Computed values

The (110) surface of zinc-blende SiGe (d_slab = 7.8 Å, hydrogen termination) was studied in r2SCAN, where its ionization potential (IP) equals 4.7 eV.
The (100) surface of Al2 As2 Ga1 P1 [Imm2] (8.0-Å-thick slab) was studied in LDA, where its ionization potential (IP) equals 5.5 eV.
A sheet of 1T-hafnium disulphide (number of layers: 3) was studied in vdW-DF2, where its ionization potential (IP) equals 6.8 eV.
A sheet of Ga4 S1 Se3 [Cm] (number of layers: 2) was studied in PBEsol+D3+SOC (remark: doubtful), where its ionization potential (IP) equals 5.5 eV.
The (001) surface of scheelite-type CaZnF4 (11.0-Å-thick slab) was studied in PBEsol, where its ionization potential (IP) equals 8.3 eV.
Within HSE06@PBE, the (001) surface of Bi2 Li9 Sb1 [Immm] (14.0-Å-thick slab) is found to have an ionization potential (IP) of 4.1 eV.
A sheet of BiSbS3 [R3m] (3 layers) was studied in HSE06@PBE (remark: doubtful), where its ionization potential (IP) equals 6.1 eV.
Within PBE, the (11-20) surface of C2 Hf1 Si1 [R3m] (5.0-Å-thick slab) is found to have an ionization potential (IP) of 3.7 eV.
Within HSE06@PBE, the (001) surface of bismuth(III) phosphate [Cmcm] (10.8-Å-thick slab) is found to have an ionization potential (IP) of 8.3 eV.
Within PBE, the (010) surface of In3P2Sb [Imm2] (6.4 Å film) is found to have an ionization potential (IP) of 4.6 eV.
The (110) surface of zinc-blende AlP [F-43m] (3.9 Å film) was studied in PBE, where its ionization potential (IP) equals 6.1 eV.
The (001) surface of rutile germanium oxide (4.3-Å-thick slab) was studied in revTPSS, where its ionization potential (IP) equals 6.9 eV.
The (100) surface of Cd1 Se5 Zn4 [I-4m2] (6.1-Å-thick slab) was studied in PBE, where its ionization potential (IP) equals 5.6 eV.
Within r2SCAN+rVV10, a sheet of boron nitride [P-6m2] (1L) is found to have an ionization potential (IP) of 6.0 eV.
The (11-20) surface of Al3 As1 P1 Sb1 [P3m1] (8.2-Å-thick slab) was studied in LDA, where its ionization potential (IP) equals 5.3 eV.
A sheet of BiSbSe3 was studied in PBEsol, where its ionization potential (IP) equals 5.6 eV.
A sheet of MoSSe was studied in LDA (remark: doubtful), where its ionization potential (IP) equals 5.5 eV.
The (11-20) surface of CdHgTe2 [R3m] (4.6 Å film) was studied in PBE+D3(BJ), where its ionization potential (IP) equals 5.1 eV.
The (101) surface of tetragonal thallium monoselenide (8.1-Å-thick slab) was studied in r2SCAN, where its ionization potential (IP) equals 5.2 eV.
Within r2SCAN, a sheet of As1 Ga2 I1 [Cm] (1L) (remark: doubtful) is found to have an ionization potential (IP) of 4.6 eV.
The (100) surface of titanium orthosilicate [Cmmm] (12.6-Å-thick slab) was studied in r2SCAN+rVV10, where its ionization potential (IP) equals 8.0 eV.
The (010) surface of Ga1 In2 Sb3 [Imm2] (13.5-Å-thick slab) was studied in LDA, where its ionization potential (IP) equals 4.6 eV.
A sheet of Bi1 Sb3 Se3 Te3 [Cm] (number of layers: 2) was studied in RPBE+D3 (remark: doubtful), where its ionization potential (IP) equals 4.6 eV.
When the (10-10) surface of ZnO (P63mc) is measured, the ionisation energy is 8 eV ((10-10) face). Within LDA, the (10-10) surface of wurtzite zinc(II) oxide [P63mc] (11.2-Å-thick slab) is found to have an ionization potential (IP) of 6.3 eV.